1. Ag3RhF6 (space group #12): r²SCAN electron DOS mass mde 0.60 mₑ, effective DOS Nc (T = 300 K) 1.2e+19 per cm³, energy of the next conduction band above the lowest one 1.53 eV, effective mass (holes) 4.8 mₑ, m*_DOS,h 7.0 mₑ, Nv at 300 K 4.7e+20 per cm³
2. NiSbSe (space group Pmn21): r²SCAN ⟨V_Bader⟩(Ni) 12.6 Å^3, ⟨V_Bader⟩(Sb) 23.1 Å^3, ⟨V_Bader⟩(Se) 23.0 Å^3
3. HgBeS2 (space group #33): r²SCAN ΔE(VB1–VB2) 0.00 eV
4. Y5Ru2Bi (space group I4/mcm): r²SCAN unscreened Drude plasma frequency ħω_p 2.43 eV, smallest eigenvalue of the unscreened plasma frequency tensor 2.32 eV, energy of the lowest plasmon mode 12.17 eV, solar absorptivity of the opaque material 45 %, T_vis of a 10 nm film 25 %, spectral width of the hyperbolic regime 0.00 eV
5. Na3AuTe2 (space group #167): r2SCAN + spin-orbit coupling valence-band spin-splitting energy 0.00 meV, VB spin-splitting coefficient α 0.00 eV Å, conduction-band spin splitting 0.00 meV, spin-splitting coefficient α for conduction electrons 0.00 eV Å
6. MnCO3 (space group #62): r2SCAN+U pressure derivative of the band gap -42.7 meV/GPa, calculated hydrostatic deformation potential of the gap (dE_g/dlnV) 4.36 eV, calculated direct band gap deformation potential ∂Eg,dir/∂ln V 4.36 eV, d ln μ/d ln V of the magnetic moment μ 0.09, bulk modulus −V(∂P/∂V) 102 GPa [measured: MnCO3 (R-3c): bulk modulus = 108 GPa (compression equation of state)]
7. Pd4Ag3Au2 (space group C2/m): r²SCAN ⟨V_Bader⟩(Pd) 16.0 Å^3, ⟨V_Bader⟩(Ag) 15.2 Å^3, ⟨V_Bader⟩(Au) 18.0 Å^3
8. Rb2C6O4Br2·2H2O (space group #14): r2SCAN+rVV10 EFG Vzz (Rb) 3.08 ×10²¹ V/m², asymmetry parameter η of the Rb EFG tensor 0.71, modulus of the rubidium nuclear quadrupole coupling e²Qq/h 9.93 MHz, position of the highest-frequency peak in the rubidium NQR spectrum 5.36 MHz, EFG Vzz (Br) 73.7 ×10²¹ V/m², asymmetry parameter η of the Br EFG tensor 0.07
9. C2H6N2O (space group #19): r2SCAN+rVV10 closest H–O contact distance 1.00 Å, closest H–N contact distance 1.01 Å, closest C–H contact distance 1.09 Å, closest C–N contact distance 1.30 Å
10. TlMnAuCl6 (space group #5): r2SCAN+U+rVV10 closest Au–Cl contact distance 2.31 Å, closest Mn–Cl contact distance 2.38 Å, closest Tl–Cl contact distance 3.00 Å
11. Cr2S3 (space group #147): r²SCAN calculated energy gap 0.8 eV [measured: Cr2S3 (phase not stated): band gap = 0.9 eV (n-type)]
12. MgCd4O5 (space group #139): r2SCAN shifted to the HSE06 gap calculated absorption onset energy minus bandgap 1.13 eV, direct-transition absorption onset at α = 10 × 10⁴ cm⁻¹ 3.20 eV, absorption coefficient at 589 nm from direct transitions 0.00 per μm, ideal PCE at 0.5 μm absorber thickness (direct transitions only) 6.5 %